Ca3AsSb (space group Pm-3m), -1.2% uniaxial strain along [110]
functional: DFT-PBEsol
density: 3.315 g/cm³
mean distance to the nearest neighbour: 2.923 Å
shortest distance from Sb to its first shell of neighbours: 3.789 Å
longest distance from Sb to its first shell of neighbours: 3.860 Å
mean transverse strain: 0.342 %

stishovite (SiO2) (space group P42/mnm)
functional: DFT-PBEsol
density: 4.234 g/cm³
mean distance to the nearest neighbour: 1.765 Å
lattice constant a: 4.195 Å
lattice constant c: 2.678 Å
mean distance from the Si site to its 6 nearest neighbours: 1.782 Å
experiment: density = 4.28 g/cm³ (stishovite, ambient conditions), a = 4.179, c = 2.665 Å (powder)

KLaSn2O6 (space group P4/mmm)
functional: DFT-PBEsol
density: 6.354 g/cm³
mean distance to the nearest neighbour: 2.183 Å
lattice constant a: 4.045 Å
lattice constant c: 8.169 Å
mean distance from the Sn site to its 6 nearest neighbours: 2.045 Å

SnZrSSe3 (space group Pm)
functional: r2SCAN+D3(BJ)
density: 5.190 g/cm³
mean distance to the nearest neighbour: 2.609 Å
lattice constant a: 6.135 Å
lattice constant b: 3.754 Å
lattice constant c: 6.659 Å
β of the conventional cell: 92.43 °